First-principles data

## S1 Se1 Zr1 (space group No. 12), bromine at the sulfur position (Br$_\text{S}$), 1 in 12
PBE+D3(BJ) results
lattice constant a: 13.46 Å
lattice constant b: 3.682 Å
lattice constant c: 6.376 Å
mean distance from the doped site to its 3 nearest neighbours: 2.815 Å
change in volume per atom: 0.720 %

## Bi2 Se4 Zn1, atomically thin sheet
PBEsol results
lattice constant a: 4.015 Å
height between the outermost atoms: 9.923 Å

## C3 Hf1 Ta2 (space group No. 139), manganese at the hafnium position (Mn$_\text{Hf}$), 1 in 5
r2SCAN results
lattice constant a: 3.174 Å
lattice constant c: 13.45 Å
mean distance from the doped site to its 6 nearest neighbours: 2.216 Å
change in volume per atom: -1.929 %

## O3 Si1 Zn1 (space group No. 155)
PBEsol results
lattice constant a: 4.910 Å
lattice constant c: 12.75 Å

## C1 Hf1 N4 Zr4 (space group No. 160), phosphorus at the nitrogen position (P$_\text{N}$) (site 4 of 4), 8.33% P
PBEsol results
lattice constant a: 3.263 Å
lattice constant c: 40.00 Å
mean distance from the doped site to its 6 nearest neighbours: 2.469 Å
change in volume per atom: 3.282 %

## GeSi5 (space group P3m1)
PBEsol results
lattice constant a: 3.868 Å
lattice constant c: 9.468 Å

## AgInTe$_2$ chalcopyrite
LDA results
lattice constant a: 6.362 Å
lattice constant c: 12.66 Å
density: 6.197 g/cm³
mean distance to the nearest neighbour: 2.732 Å
shortest distance between two atoms: 2.713 Å
expt.: a = 6.467, c = 12.633 Å (diffraction), density = 6.12 g/cm³ (chalcopyrite, X-ray)

## Cr1 N1 (space group No. 139), oxygen at the nitrogen position (O$_\text{N}$), 1 in 16
PBEsol results
lattice constant a: 2.889 Å
lattice constant c: 4.071 Å
mean distance from the doped site to its 6 nearest neighbours: 2.118 Å
change in volume per atom: 0.558 %